## Sc2Se3, 2D sheet
HSE06+D3 results
calculated VBM–CBM gap: 2.35 eV

## GeBiSe (space group C2/m, No. 12)
rev-vdW-DF2 results
cell volume per atom: 29.7 Å³ per atom

## Co2TeSeS2 (space group P21), 2 + 2 superlattice
MACE-MPA-0 (machine-learned potential) results
bulk modulus B0: 107 GPa

## TiSe (space group P-6m2, No. 187)
PET-OMat-S (machine-learned potential) results
cell volume per atom: 17.3 Å³ per atom
expt.: TiSe (P63/mmc): volume = 17.06 Å³/atom (diffraction)

## NbSeS (space group P3m1, No. 156), m/n superlattice, m = 1, n = 1
rev-vdW-DF2 results
cell volume per atom: 20.2 Å³ per atom

## hcp Au (space group P63/mmc)
EAM (force field) results
cell volume per atom: 17.0 Å³ per atom
expt.: volume = 17.77 Å³/atom (diffraction)

## CoIr2Mo (space group Ama2, No. 40)
r2SCAN meta-GGA results
ΔEf: -0.23 eV per atom

## PtRhIn4 (space group Pmmn), 2 + 2 superlattice
r2SCAN meta-GGA results
cell volume per atom: 21.6 Å³ per atom

## ordered ScTe0.5Se0.5 (space group R3m, No. 160)
PET-OMat-S (machine-learned potential) results
cell volume per atom: 22.9 Å³ per atom

## B2 CoFe (space group Pm-3m)
r2SCAN meta-GGA results
density of states within about 0.4 eV of the Fermi energy: 0.458 states/eV per atom
spin polarization ratio near the Fermi energy: -44.37 %
largest local spin magnetic moment μ_spin: 2.990 μ_B
expt.: ordered moment = 2.9 μB (for Fe)

## α-GaAgO2
r2SCAN meta-GGA results
ΔEf: -1.45 eV per atom

## In2Co (space group P4/mmm, No. 123)
vdW-DF-cx results
calculated VBM–CBM gap: 0.00 eV

## CuLiRu2Sc4 (space group P4/mmm, No. 123), m/n superlattice, m = 1, n = 1
DFT (PBEsol) results
bulk modulus B0: 109 GPa

## CdAgCsSe2 (space group I-4m2, No. 119)
HSE06 hybrid DFT results
calculated VBM–CBM gap: 1.72 eV

## CVMo (space group P3m1), 1 + 1 superlattice
HSE06 hybrid DFT results
remark: doubtful: it includes the strain energy of another functional's geometry
ΔEf: -0.40 eV per atom

## ReSTe (space group F-43m, No. 216)
HSE12 results
calculated VBM–CBM gap: 0.75 eV

## CuLiSrO2 (space group Imma, No. 74), m/n superlattice, m = 1, n = 1
HSE06 hybrid DFT results
hole conductivity effective mass (directional harmonic mean): 0.829 m0

## Al2Ga2N3P (space group R3m, No. 160)
WC results
density of states within about 0.4 eV of the Fermi energy: 0.095 states/eV per atom

## Zn2Cs2AsP (space group P-6m2, No. 187), m/n superlattice, m = 1, n = 1
r2SCAN meta-GGA results
electron band mass: 0.37 m0

## AlFe3Si2 (space group P4/mmm, No. 123)
TASK results
density of states within about 0.4 eV of the Fermi energy: 0.571 states/eV per atom

## Sn2AlY2 (space group Immm, No. 71)
r²SCAN+D3(BJ) results
calculated VBM–CBM gap: 0.00 eV

## Ti2Fe4AlGa (space group Pmma), 2 + 2 superlattice
PBEsol+DMFT results
largest local d moment surviving at long times in the paramagnet: 0.407 μ_B
maximum instantaneous local moment of a d shell: 1.734 μ_B
m*/m_band: 1.486

## CoMnGe (space group Pnma, No. 62)
DFT (PBEsol) results
magnetic moment per atom: 1.19 Bohr magnetons per atom
expt.: saturation moment per atom = 1.38 μB (TiNiSi type, approximate)

## Co6NiPt (space group P4/mmm), 1 + 1 superlattice
r2SCAN meta-GGA results
ΔEf: -0.01 eV per atom

## VNbLaSi2C (space group P4/mmm, No. 123), m/n superlattice, m = 2, n = 2
r2SCAN meta-GGA results
density of states within about 0.4 eV of the Fermi energy: 0.550 states/eV per atom

## NiPtCoSi3 (space group R3m, No. 160)
PET-OMat-S (machine-learned potential) results
bulk modulus B0: 148 GPa

## Te2Se, 2D sheet
HSE06+D3 results
remark: doubtful
electron affinity χ: 4.80 eV

## CaCu2Sn2 (space group C2/m)
HSE12s results
density of states within about 0.4 eV of the Fermi energy: 0.297 states/eV per atom

## Li2GeSe3 (space group Cc)
DFT (PBEsol) results
cell volume per atom: 23.5 Å³ per atom

## NaLiTi2S4 (space group P2/m), 1 + 1 superlattice
DFT-LDA results
density of states within about 0.4 eV of the Fermi energy: 0.539 states/eV per atom

## Al2Ag2La (space group I4/mmm, No. 139)
TM results
cell volume per atom: 21.0 Å³ per atom

## Sc2SeSF2 (space group P21/m, No. 11), m/n superlattice, m = 4, n = 4
PET-MAD-S 1.6 (machine-learned potential) results
cell volume per atom: 14.5 Å³ per atom